Calculated properties

With PBE0@PBE, we obtain for tetragonal ZnF2 a calculated band gap of 6.96 eV. As measured, it has a band gap of 7.0 eV.

With DFT (PBEsol), we obtain for the (001) surface of Ta3N5 (space group Cmcm) (10.2 Å film) a surface energy of 1.90 J/m².

Calculations on monoclinic indium copper oxide InCu7O4 (space group C2/m) with r2SCAN meta-GGA yield a calculated widest gap near the Fermi level of 0.666 eV and a calculated gap between filled and empty levels of 0.666 eV.

With r2SCAN+rVV10, we obtain for an Al substitutional on Zr (Al_Zr) (next to 3 S and 3 Se) in triclinic ZrSSe (space group P1) (1 in every 12 substituted) (remark: doubtful: it includes the strain energy of another functional's geometry) a substitution energy of 3.34 eV.

With HSEsol, we obtain for the orthorhombic indium selenide InSe(010) surface (space group Pnnm) (t_film = 16.7 Å) (remark: doubtful: the k-mesh, or the interpolation on it, may be too coarse) a work function of 4.69 eV. In the lab, InSe (R3m) shows a work function of 4.5 eV ((001) face, XPS secondary-electron cutoff).

With DFT (PBEsol), we obtain for a Ge substitutional on Al (Ge_Al) in tetragonal Al2SbAs (space group P-4m2) (1 in every 16 substituted) a substitution energy of 1.26 eV.

With DFT-LDA, we obtain for a neutral Co-on-Al antisite (Co_Al) in tetragonal Cu-Co-Al compound CuCoAl2 (space group P4/mmm) (32 atoms/cell) (remark: doubtful) a net spin moment of the cell of 1.619 μB.

Calculations on a neutral O-site vacancy (V_O) (next to 1 Ti) in tetragonal lead zirconium titanium oxide Pb2ZrTiO6 (space group P4mm) (30 atoms/cell) with DFT (PBE) yield a mean outward shift of the defect site's first shell of neighbours of 0.510 Å and a largest shift of a host atom of 0.762 Å.